| Compound | Space group | Case | Functional | Remark | Work function [eV] | lab value |
|---|---|---|---|---|---|---|
| hafnium(IV) carbide | - | (110)-cut slab, about 10 Å thick, with S for the outermost C | SCAN | - | 3.58 | - |
| HfSnTeSSe₂ | - | 2D sheet | PBE | doubtful | 5.55 | - |
| moly disulfide | - | substitutional chlorine on the sulfur site in a sheet, 12.5% Cl | HSEsol | doubtful | 4.14 | - |
| bcc elemental potassium | - | (111) surface, 9.0 Å film | PBEsol | - | 2.17 | K (bcc, Im-3m): work function 2.22 eV (photoelectric) |
| TiNiSi2 | Pmn21 | (100) surface, 3.8 Å film | vdW-DF-cx | - | 4.42 | - |
| HfWN₂ | No. 187 | (112̄0) surface, 5.8 Å film | r2SCAN | - | 4.21 | - |
| CoPdSi₂ | No. 4 | (001) surface, 9.3 Å film | PBE | - | 4.73 | - |
| PdNi₂ | No. 164 | (112̄0) surface, 6.6 Å film | vdW-DF-cx | - | 4.36 | - |
| Li₂GaPTe | No. 123 | (110) surface, 10.1 Å film | PBEsol | - | 4.58 | - |
| NiCu2 | Fm-3m | (111) surface, 12.7 Å film | PBE | - | 4.98 | - |
| δ′-dititanium nitride | No. 141 | (001) surface, 6.6 Å film | PBE | - | 3.51 | - |
| gallium monophosphide | - | (0001)-cut slab, about 13 Å thick | PBE | - | 4.39 | - |
| B27-titanium monoboride | - | (001) surface, 9.0 Å film | rev-vdW-DF2 | - | 3.87 | - |
| L12-ordered Au₃Cu | - | (111) surface, 6.9 Å film | PBE | doubtful: the k-mesh, or the interpolation on it, may be too coarse | 5.24 | - |
| YTaGa₆ | No. 107 | (100) surface, 8.0 Å film | r2SCAN | doubtful: the cells may differ in a second way, such as a distortion that only some of them made, so their differences needn't come from the stated change | 4.16 | - |
| NiPt | No. 166 | (101̄0) surface, 6.3 Å film | PBE | - | 5.31 | - |
| RhCo | No. 187 | (112̄0) surface, 6.5 Å film | PBEsol | - | 4.54 | - |
| iron dichloride | No. 136 | (100) surface, 14.9 Å film | PBE | not the ground state | 5.70 | - |
| FeCoSi₄ | No. 166 | (112̄0) surface, 5.7 Å film | PBE | doubtful | 4.80 | - |
| zirconium(IV) carbide | - | (001)-cut slab, about 9 Å thick, with Mo for the outermost Zr | revPBE | - | 3.77 | - |
| WSTe | No. 186 | 2D sheet, 3 layers | r2SCAN+rVV10 | doubtful | 3.13 | - |
| ordered Sc₀.₅In₀.₅N | - | (010)-cut slab, about 8 Å thick ({110} on the underlying cubic axes), with Al for the outermost Sc | PBEsol | - | 4.96 | - |
| Zr₂CN | No. 123 | (110) surface, 13.8 Å film | LDA | - | 3.33 | - |
| nickel diantimonide | No. 58 | (100) surface, 13.1 Å film | LDA | - | 4.56 | - |
| NbMn | No. 65 | (010) surface, 11.1 Å film | PBEsol | - | 4.53 | - |
| titanium(III) nitride | - | (110) surface, 7.4 Å film | r2SCAN | - | 2.93 | TiN (Fm-3m): work function 3.74 eV (approximate value) |
| TiVGeSi3 | C2 | (100) surface, 8.3 Å film | PBE | - | 4.29 | - |
| 1T-VTe2 | P-3m1 | sheet, 1 layer | LDA | - | 4.81 | VTe2 (P-3m1): work function 4.7 eV (film, 1 layer, (001) face, 300 K, synchrotron photoemission) |
| NiAgCu₂ | No. 119 | (100) surface, 7.4 Å film | PBEsol | - | 4.74 | - |
| GaHg | No. 198 | (001) surface, 11.4 Å film | LDA | - | 4.52 | - |
| hcp elemental lead | - | (0001) surface, 8.8 Å film | LDA | - | 4.38 | Pb (Fm-3m): work function 4.25 eV |
| θ-Al2Cu | I4/mcm | (101) surface, 3.8 Å film | PBE | - | 4.44 | - |